Simulation summary

orthorhombic Ta3WHfC5 (Imm2, No. 44), keeping the Ta3WVC5 lattice / PBEsol / density of states N(E) averaged over approximately E_F ± 0.2 eV: 0.310 states/eV per atom
tetragonal ordered Mg0.5Zn0.5Se (P-4m2, No. 115), -0.5% equibiaxial strain in (100) / HSE06@PBE / calculated direct gap E_g,dir: 2.653 eV
hexagonal CdS (P6_3mc, No. 186), P63mc symmetry prior to optimization / revPBE (remark: doubtful: it includes the strain energy of another functional's geometry) / E_f: -0.62 eV atom⁻¹; vs measured: CdS (α (hexagonal), P63mc): formation enthalpy -162 kJ/mol (298 K)
hcp Cu, initial structure: hcp / PBE / lattice parameter along the a axis: 2.577 Å / c-axis length: 4.206 Å / ρ_calc: 8.723 g/cm³ / average nearest-neighbour interatomic distance: 2.576 Å / shortest interatomic distance involving Cu: 2.576 Å; vs measured: Cu (Fm-3m): density 8960 kg/m³, or 8.96 g/cm³ (at STP)
tetragonal Li2SrSnS4 (I-42m, No. 121) / optB88-vdW / hole effective mass (harmonic mean over directions): 0.858 m0
Sn2Ge2Se3Te (Pm) / GLLB-SC / hole effective mass (harmonic mean over directions): 0.322 m0
monoclinic MnFe2Ni3 (P2/m, No. 10), -2.25% equibiaxial strain in (001) / PBEsol / distance from manganese to the furthest atom in its first coordination sphere: 2.481 Å / lattice strain Δd/d_0 of the (001) planes: 0.766 %
rh-In2O3, -1% equibiaxial strain in (0001) / PBEsol / lattice parameter along the a axis: 5.452 Å / c-axis length: 14.68 Å / ρ_calc: 7.320 g/cm³ / average nearest-neighbour interatomic distance: 2.119 Å / minimum first-shell coordination distance d_min of In: 2.119 Å / distance from indium to the furthest atom in its first coordination sphere: 2.248 Å; vs measured: unstrained In2O3 (corundum type, R-3c): a = 5.49, c = 14.52 Å; unstrained In2O3 (hexagonal, R-3c): density 7.311 g/cm³
monoclinic AuCuPb4Sn4 (C2, No. 5), +2% equibiaxial strain in (001) / PET-OMat-S (machine-learned potential) / strain energy per atom: 3.828 meV per atom / mean in-plane normal stress in the tension-positive convention: 1.069 GPa
monoclinic AgLi7O4 (P2/m, No. 10) / WC / conduction-band effective mass: 0.67 m0
trigonal MgZnAsCl (P3m1, No. 156) / PET-OMat-S (machine-learned potential) / E_f: -0.61 eV atom⁻¹
wurtzite GaP (P63mc) / r2SCAN / calculated direct gap E_g,dir: 1.809 eV; vs measured: GaP (P63mc): band gap 2.19 eV (nanostructure, film, 10 K, photoluminescence excitation)